Calculated properties

Task: estimate the r²SCAN result for MnFe2Si (Fm-3m).
Answer: maximum atomic magnetic moment μ_max 2.76 μ_B, saturation magnetization 0.00 T, absolute spin polarisation at the Fermi level 0.00 % and energy change from FM to the most stable non-FM ordering -50 meV per magnetic atom
In experiments on MnFe2Si (Fm-3m), the saturation moment per atom is 0.4625 μB (2 K, spontaneous magnetization).